Simulation summary

Task: estimate the WC result for rocksalt quicklime in #225 (ε_biax = +2% in the (001) plane).
Answer: volume 14.0 Å3/atom
When unstrained CaO (Fm-3m) is measured, the volume is 13.91 Å³/atom (diffraction).

Q: What does MACE-MPA-0 (machine-learned potential) give for BiSSeTl in #12?
A: The volume is 29.5 Å3/atom.

Q: What does optB88-vdW give for FeNi in #221 (remark: doubtful: it includes the strain energy of another functional's geometry)?
A: The ΔE (vs. R-3m phase) is 67.32 meV per atom.

Q: What does SevenNet-l3i5 (machine-learned potential) give for PPt2 in #129 (remark: doubtful: it relaxed to a cell whose proportions differ from the given one's by over 8%)?
A: The min. optical phonon freq. at Γ (imag. as negative) is -40.75 cm-1.

Q: What does PBEsol give for BaCuFTe in #129?
A: The formation energy from the elements is -1.95 eV per atom.

Task: estimate the LDA result for α-zirconium in #194.
Answer: DOS within ~0.2 eV of E_F 1.030 states/eV per atom

Task: estimate the optB88-vdW result for CsCl-type RuTi.
Answer: B_0 221 GPa

Task: estimate the PET-OMAD-S (machine-learned potential) result for AsSb3 in #166.
Answer: min. optical phonon freq. at Γ (imag. as negative) 51.38 cm-1

Q: What does r2SCAN give for BiLiO6SnTi in #146 (+2.25% [11-20] uniaxial strain) (remark: doubtful)?
A: The CBM effective mass is 1.88 m_0.

Task: estimate the PBEsol result for Al2InO6Sc in #146.
Answer: volume 10.0 Å3/atom

Task: estimate the PBEsol result for O6ScSr2Ta in #15 (ε_biax = +1.5% in the (001) plane).
Answer: length of lattice vector a 8.098 Å, b 8.216 Å, c 7.914 Å, crystallographic density D_x 6.271 g/cm³, nearest-neighbor distance averaged over all atoms 2.121 Å and distance from scandium to the closest atom in its first coordination shell 2.065 Å

Q: What does SevenNet-l3i5 (machine-learned potential) give for AlNi in #123 (with the lattice vectors of AlCu) (remark: doubtful: it relaxed to a cell whose proportions differ from the given one's by over 8%)?
A: The B_0 is 103 GPa.
Experiment gives unstrained AlNi (Pm-3m) a bulk modulus of 166 GPa.